Calculated properties

compound	symmetry	system	functional	theoretical energy band gap [eV]	experimental value
ordered RuGe0.125Si0.875	R3	-	PBEsol	0.2	-
ordered InGa0.5Al0.5O3	R3	-1.6% biaxial strain in the (0001) plane	PBE0@PBE	4.3	-
rock-salt LiCl	Fm-3m	+2% uniaxial strain along [111], other dimensions held	HSE06	7.5	unstrained LiCl (rock salt, Fm-3m): band gap = 9.4 eV (mostly low-temperature values)
CrTaSe4	-	free-standing 2D crystal	HSEsol	0.0	-
magnesium germanium nitride (MgGeN2)	R3m	-1.6% biaxial strain in the (0001) plane	WC	0.2	MgGeN2 (Pna21): band gap = 4.28 eV (film, optical transmittance)
Cu2O	Pn-3m	+3% uniaxial strain along [111]	PBE0	2.6	unstrained Cu2O (cuprite, Pn-3m): band gap = 2.1 eV
ScYN2	C2/m	on the lattice of ScInN2	PBE	0.0	-
Ba2GaNbO6	Pmm2	-	HSE06	2.4	-